BaY2Si3O10 (P21/m): theory against experiment

Volume: calculated: DFT-r2SCAN 13.59 Å³/atom; PBE0 13.62 Å³/atom; DFT-HSE06 13.63 Å³/atom | expt.: 13.51 Å³/atom (293 K, diffraction)